* Cs2NaRhF6 (Fm-3m), +1.5% biaxial strain in the (001) plane: r2SCAN min. optical phonon freq. at Γ (imag. as negative) 74.48 cm⁻¹, mean electronic dielectric constant ε∞ 2.462, polarization-averaged long-wavelength refractive index 1.569, linear birefringence (e-ray index minus o-ray index) -0.002
* monoclinic Ag2CO3, under 2.5 GPa pressure: LDA volume per atom 11 Å^3/atom [measured: Ag2CO3 (P21/m) at ambient pressure: volume 12.57 Å³/atom (diffraction)]
* Ru1 Ta3 (Pm-3n): PBEsol electronic DOS in a window of about ±0.2 eV centered on the Fermi energy 0.601 states/eV per atom, energy relative to the P4/mmm phase 5.87 meV atom⁻¹
* Au1 K1 Na1 P1 (Ama2): PBEsol min. optical phonon freq. at Γ (imag. as negative) 50.37 cm⁻¹
* Sr2Cu (Pnnm): r2SCAN+D3(BJ) electronic DOS in a window of about ±0.2 eV centered on the Fermi energy 0.667 states/eV per atom
* Al1 C1 Ti1 (P4/nmm): r2SCAN mass density 3.951 g/cm^3, mean nearest-neighbour (NN) spacing 2.006 angstrom, lattice constant a 3.099 angstrom, length of lattice vector c 7.605 angstrom, ⟨d⟩ from the Ti site to its 5 NNs 2.167 angstrom
* As1 F6 Fe1 (R-3): HSE06 (remark: not the ground state) largest atomic spin magnetic moment 4.265 Bohr magnetons
* orthorhombic RuB2, (010) in-plane biaxial strain of -0.5%: optB86b-vdW electronic DOS in a window of about ±0.2 eV centered on the Fermi energy 0.213 states/eV per atom, energy difference ΔE with respect to the unstrained lattice 0.924 meV atom⁻¹, mean in-plane stress (negative in compression) -3.109 GPa
* Ir1 Na1 Te2 (P6_3/mmc), (0001) in-plane biaxial strain of -0.75%: PBE0 calculated E_gap 1.7 eV
* Pt1 V5 (C2/m): PBEsol ΔEf -0.3 eV atom⁻¹
* ordered Ba0.5Sr0.5CaOTe (P3m1), (0001) in-plane biaxial strain of +1.2%: r2SCAN+D4 energy difference ΔE with respect to the unstrained lattice 1.421 meV atom⁻¹, mean in-plane stress (negative in compression) 0.634 GPa
* Ag1 Co4 Nb1 (F-43m): r2SCAN electronic DOS in a window of about ±0.4 eV centered on the Fermi energy 0.972 states/eV per atom, spin polarization near the Fermi level -49.28 %, largest atomic spin magnetic moment 1.772 Bohr magnetons
* In1 Pt1 Ru2 (I4/mmm): SG4 calculated E_gap 0.0 eV
* ordered CaHg0.5Zn1.5O3 (P3m1): MACE-MPA-0 (machine-learned potential) volume per atom 15 Å^3/atom
* ordered BaMnSn0.75Ge0.25 (I4mm): LDA (remark: not the ground state) net magnetic moment μ 1.2 Bohr magnetons per atom
* C2 O2 Rb1 (C2/m): OFR2 (remark: doubtful: it relaxed to a cell whose proportions differ from the given one's by over 8%) calculated E_gap 2.6 eV
* hcp Au (P6_3/mmc), +1% uniaxial deformation along [11-20], cell otherwise fixed: HSE12s calculated E_gap 0.0 eV [measured: unstrained Au (phase not stated): band gap 0 eV (a metal, no gap)]
* ordered Al0.6Ga0.4P0.2As0.8 (Imm2), under 1 GPa pressure: optB88-vdW volume per atom 23 Å^3/atom
* Ga1 Ge1 P1 (P3m1), +4.5% [0001]/[11-20] shear strain: r2SCAN energy difference ΔE with respect to the unstrained lattice 6.766 meV atom⁻¹, τ 2.278 GPa
* TiS2 (Pca21), on the lattice of HfS2: PBEsol (remark: without LO-TO splitting) highest optical phonon frequency at Γ 352 cm⁻¹
* Ag2 Ca1 Se2 (I4/mmm), using the SrAg2Se2 cell parameters: HSE06 mean nearest-neighbour (NN) spacing 2.909 angstrom, ⟨d⟩ from the Ca site to its 8 NNs 3.318 angstrom
* TiNbPd4 (Cmmm): LDA (remark: doubtful: it includes the strain energy of another functional's geometry) mixing energy relative to NbPd2 and TiPd2 in the I4/mmm structure -11.51 meV atom⁻¹
* Mo10 Ta1 Ti1 (P-1): PET-MAD-S 1.6 (machine-learned potential) (remark: without LO-TO splitting) highest optical phonon frequency at Γ 254 cm⁻¹
* ordered Cd0.5Hg0.5Te0.5Se0.5 (Cm): B1WC calculated E_gap 0.5 eV
* Al2 Ga1 Sb3 (I-4m2): HSE06 calculated direct band gap 1.379 eV
* Al3 Cu1 Ga1 In1 S8 (R3m): HSE06 electron effective mass m* 0.21 m_e
* Ca2 Mg1 O3 (P-3m1): PBEsol volume per atom 12 Å^3/atom
* Be1 In2 N4 Si1 (I-42m): LDA ΔEf -0.7 eV atom⁻¹
* chalcopyrite CuGaS2 (I-42d), +1.5% biaxial strain in the (001) plane: LDA volume per atom 18 Å^3/atom [measured: unstrained CuGaS2 (I-42d): volume 18.72 Å³/atom (diffraction)]
* Li2 Nb1 O6 Sb1 (R-3): HSE06 volume per atom 10 Å^3/atom
* MgSc2O (R-3m): vdW-DF volume per atom 18 Å^3/atom
* AuGaTe2 (I-42d), on the lattice of AuAlTe2: r2SCAN mean nearest-neighbour (NN) spacing 2.674 angstrom, ⟨d⟩ from the Ga site to its 4 NNs 2.655 angstrom